Simulation summary

With OFR2, we obtain for Na2CdSnS4 in I-4 a calculated energy band gap of 2.07 eV.

With LDA+U, we obtain for β-ErH2 in Fm-3m (+1% biaxial strain in the (110) plane) a magnetic moment per atom of 0.95 μB/atom.

Calculations on MgSnAsP in I2_12_12_1, No. 24 with r²SCAN yield an E_f of -0.41 eV/atom.

Calculations on Sc3ZnC in P6_3/m, No. 176 with PBEsol yield a volume of 17.8 Å³ per atom.

Calculations on TaWNb2P4 in Fmm2 with vdW-DF2 yield a density of states within about 0.2 eV of the Fermi energy of 0.349 states/eV per atom.

Calculations on La2NiO2 in I4/mmm, No. 139 (lattice fixed to that of La2NiN2) with TM yield a density of states within about 0.2 eV of the Fermi energy of 0.506 states/eV per atom.

Calculations on Ti3C in R-3c, No. 167 with r²SCAN yield a density of states within about 0.2 eV of the Fermi energy of 0.717 states/eV per atom.

Calculations on KHg2InSe4 in I222, No. 23 with PET-OMat-S+D3(BJ) (machine-learned potential) yield a Voigt–Reuss–Hill shear modulus of 8.34 GPa, an E_VRH of 22.11 GPa, a Poisson's ratio ν_H in the Hill approximation of 0.326, a polycrystalline longitudinal sound velocity of 2.321 km s⁻¹, an isotropic aggregate V_S of 1.180 km s⁻¹ and a Debye temperature from elastic wave velocities of 126.4 K.

With HSE06, we obtain for wurtzite cadmium(II) selenide in P6_3mc, No. 186 (uniaxial ε_[1-100] = +2%, ε_⊥ = 0) a calculated minimum direct band gap of 1.488 eV. In the lab, unstrained CdSe (hexagonal, P63mc) shows a band gap of 1.7 eV.

Calculations on LiCu6In in P-6m2 with HSE06 yield a softest optical mode frequency at q = 0 (negative if unstable) of 80.45 cm^-1.

Calculations on TaPtGa in F-43m with r²SCAN yield a volume of 18.2 Å³ per atom.

Calculations on VCuAl2 in P4/mmm, No. 123 with SCAN yield an E_f of -0.33 eV/atom.

With PBEsol, we obtain for MgZrRhCu in F-43m, No. 216 a density of states within about 0.2 eV of the Fermi energy of 0.724 states/eV per atom, an average Fermi velocity of 4.594 10⁵ m/s, a Voigt–Reuss–Hill shear modulus of 42.54 GPa, an E_VRH of 115.4 GPa, a C11 of 168.1 GPa and a C12 of 116.5 GPa.

With SevenNet-0 (machine-learned potential), we obtain for In2Al5P3As4 in R3m (remark: without LO-TO splitting) a highest-frequency Γ mode without LO–TO splitting of 402 cm^-1.

With r²SCAN, we obtain for NbO-type molybdenum mononitride a density of states within about 0.2 eV of the Fermi energy of 0.362 states/eV per atom, a ħω_p (directional average) of 5.306 eV and a product of resistivity and electron mean free path, averaged over directions of 10.19 10⁻¹⁶ Ω m².

With PET-OMat-S (machine-learned potential), we obtain for CuInSe2 (copper indium selenide) in P3m1, No. 156 a C44 of 12.95 GPa, a Poisson's ratio ν_H in the Hill approximation of 0.337, a polycrystalline longitudinal sound velocity of 3.681 km s⁻¹, an isotropic aggregate V_S of 1.827 km s⁻¹ and a Debye temperature from elastic wave velocities of 207.7 K. Experimentally, CuInSe2 (I-42d) has a Poisson's ratio of 0.35 (polycrystal, 295 K, from pulse-echo speeds of sound) and a transverse speed of sound of 1.982 km/s (polycrystal, 295 K, ultrasonic pulse-echo). Experimentally, CuInSe2 (chalcopyrite, I-42d) has a Debye temperature of 218 K. Experimentally, CuInSe2 (diamond-like, I-42d) has a longitudinal speed of sound of 3.77 km/s (literature experiment).

Calculations on Al3BN3P in P3m1, No. 156 with LDA (VWN) yield a calculated minimum direct band gap of 1.515 eV.

With r²SCAN, we obtain for ordered CdSnAs0.5Sb1.5 in C2, No. 5 (remark: without LO-TO splitting) a highest-frequency Γ mode without LO–TO splitting of 207 cm^-1.

With MACE-MPA-0 (machine-learned potential), we obtain for BaSr2H3O3Br3 in R3, No. 146 a bulk modulus of 31 GPa.

With HISS, we obtain for Sc2YGaN4 in C2/m, No. 12 a calculated minimum direct band gap of 2.728 eV, a hole effective mass (harmonic mean over directions) of 0.488 m₀, a Voigt–Reuss–Hill shear modulus of 125.9 GPa, an E_VRH of 314.7 GPa, a Poisson's ratio ν_H in the Hill approximation of 0.250 and a polycrystalline longitudinal sound velocity of 8.328 km s⁻¹.

Calculations on HfCuRhIn in F-43m, No. 216 with PBEsol yield an E_f of -0.45 eV/atom.

Calculations on Ta2CAs in R3m, No. 160 with PET-MAD-S 1.6 (machine-learned potential) (remark: without LO-TO splitting) yield a highest-frequency Γ mode without LO–TO splitting of 552 cm^-1.

Calculations on HfZrBi in I4/mmm, No. 139 with HSE06 yield an E_f of -0.28 eV/atom.

Calculations on HP3-silicon(IV) sulfide ([100] axis strained uniaxially by +1%) with PBEsol yield a softest optical mode frequency at q = 0 (negative if unstable) of 113.2 cm^-1.